alpha-SnSe (Pnma), sheet, 3 layers by rev-vdW-DF2 -> CBM depth below vacuum 3.79 eV [observed: SnSe (orthorhombic (GeS-type, Pnma)): electron affinity 4.03 eV ((100) face, photoemission plus optical absorption)]
CuFeOSe (P3m1, No. 156) by PET-OMat-S (machine-learned potential) (remark: not the ground state) -> elastic modulus C$_{11}$ 61.81 GPa, elastic modulus C$_{12}$ 125.4 GPa, elastic modulus C$_{13}$ 57.93 GPa, elastic modulus C$_{33}$ 120.8 GPa, elastic modulus C$_{44}$ 12.79 GPa